Calculated properties

With mBJ, we obtain for C in Fd-3m (+3% shear strain between [110] and [001]) a theoretical direct gap Eg,dir of 6.145 eV. When unstrained C (diamond, Fd-3m) is measured, the smallest direct gap is 7.4 eV (300 K). Calculations on stannite Cu2ZnGeS4 (uniaxially strained by +0.8% along [001]) with HSE06 yield a theoretical direct gap Eg,dir of 1.705 eV, a total energy per atom referenced to zero strain of 0.230 meV per atom and a tension-positive uniaxial stress of 0.493 GPa. In the lab, unstrained Cu2ZnGeS4 (stannite, I-42m) shows a band gap of 2.25 eV (300 K, direct). With GW (G₀W₀@HSE06), we obtain for AlAs (ε_biax = +0.75% in the (110) plane) a theoretical direct gap Eg,dir of 3.200 eV. Experimentally, unstrained AlAs (F-43m) has a smallest direct gap of 3.01 eV (300 K). With HSE06, we obtain for BaNiO3 in P63mc, no. 186 ([11-20] axis strained by +3%, remaining dimensions unchanged) a theoretical direct gap Eg,dir of 3.258 eV. Calculations on LiCdAlTe3 in Cm with r²SCAN yield a theoretical direct gap Eg,dir of 1.834 eV. Calculations on ordered In0.2Al0.8P0.4Sb0.6 in R3m, no. 160 (at 4 GPa) with HISS+SOC yield a theoretical direct gap Eg,dir of 1.205 eV. Calculations on SrIn2PbCl6 in R3, no. 146 with HSE06 yield a theoretical direct gap Eg,dir of 4.135 eV. Calculations on SOBr2 in P21/m with HSE06+D3(BJ) yield a theoretical direct gap Eg,dir of 3.758 eV, a polycrystalline shear modulus in the Voigt-Reuss-Hill approximation of 4.92 GPa, a Young's modulus (Voigt–Reuss–Hill average) of 12.21 GPa and a Voigt-Reuss-Hill Poisson ratio ν_VRH of 0.241. With HSE06, we obtain for LiYPdSi in F-43m, no. 216 a theoretical direct gap Eg,dir of 1.173 eV. With DSH, we obtain for CsAcSeTe in R3m, no. 160 (uniaxially strained by -0.8% along [0001]) a theoretical direct gap Eg,dir of 3.740 eV. Calculations on MgCN2 in R-3m, no. 166 with BEEF-vdW yield a theoretical direct gap Eg,dir of 4.864 eV. Calculations on BeCd3S2Te2 in Fmm2, no. 42 with HSE06 yield a theoretical direct gap Eg,dir of 1.670 eV. Calculations on CaCdSn2O6 in Imm2, no. 44 (keeping the CaMgSn2O6 lattice) with PBEsol yield a theoretical direct gap Eg,dir of 1.993 eV. Calculations on rhombohedral WS2 (ε_biax = -1.2% in the (0001) plane) with HSE06+D3(BJ) yield a theoretical direct gap Eg,dir of 2.562 eV. Experiment gives unstrained WS2 (3R, R3m) a smallest direct gap of 2.06 eV (77 K, A exciton transition energy, exciton binding not added). With r²SCAN, we obtain for ScAgSe2 in R3m, no. 160 (uniaxially strained by -1.5% along [0001]) a theoretical direct gap Eg,dir of 1.942 eV. Calculations on Sc2ZnSnO6 in R3 (+2% uniaxial strain along [0001], other dimensions held) with PBEsol yield a theoretical direct gap Eg,dir of 2.981 eV. Calculations on CsAgHfF6 in P312, no. 149 with LDA yield a theoretical direct gap Eg,dir of 3.016 eV. With HSE06, we obtain for SrIn2O4 in Pnma, no. 62 ((010) plane strained biaxially by -3%, remaining dimensions unchanged) a theoretical direct gap Eg,dir of 3.865 eV. In experiments on unstrained SrIn2O4 (tunnel structure, Pnma), the band gap is 3.6 eV. Calculations on CsScSSe in R3m with LDA yield a theoretical direct gap Eg,dir of 1.739 eV. With HSE06, we obtain for Rb2SCl6 in Fm-3m, no. 225 a theoretical direct gap Eg,dir of 3.108 eV. With r²SCAN, we obtain for GaNbO4 in C2/m, no. 12 a theoretical direct gap Eg,dir of 4.295 eV. Calculations on Ga3AsSb2 in P63mc (on the lattice of Al3AsSb2) with HISS yield a theoretical direct gap Eg,dir of 0.271 eV. Calculations on LuAsO4 in I41/a, no. 88 with RS-DDH+SOC yield a theoretical direct gap Eg,dir of 6.731 eV. With HSE06, we obtain for ordered In0.4Ga0.6P0.8Sb0.2 in R3m, no. 160 a theoretical direct gap Eg,dir of 0.304 eV. With evGW0@r2SCAN, we obtain for ordered GaTe0.5S0.5 in P-3m1, no. 164 (sheared by +2.25% between the [1-100] and [0001] axes) a theoretical direct gap Eg,dir of 1.850 eV. With HSE06, we obtain for CsHS in P21/m, no. 11 a theoretical direct gap Eg,dir of 4.257 eV. With M06-SX, we obtain for AlB3P4 in Cm, no. 8 ((010) plane strained biaxially by +1.6%, remaining dimensions unchanged) a theoretical direct gap Eg,dir of 1.526 eV. Calculations on TiS3 in Cmcm, no. 63 with HSEsol+SOC yield a theoretical direct gap Eg,dir of 0.994 eV. In experiments on TiS3 (P21/m), the band gap is 1.07 eV (optical absorption). Calculations on Zn5S2Se3 in Imm2 with HSE12s yield a theoretical direct gap Eg,dir of 2.831 eV. Experimentally, ZnS0.4Se0.6 (alloy, F-43m) has a band gap of 2.83 eV (film, optical transmittance). Calculations on Ba2CdWO6 in I4/m, no. 87 (at 2 GPa) with N12-SX yield a theoretical direct gap Eg,dir of 5.056 eV. With DD-RSH-CAM, we obtain for zinc blende Si0.5Ge0.5 ([001] axis strained by +3.6%, remaining dimensions unchanged) a theoretical direct gap Eg,dir of 1.879 eV. With M05, we obtain for BiP3 in R3, no. 146 a theoretical direct gap Eg,dir of 1.844 eV.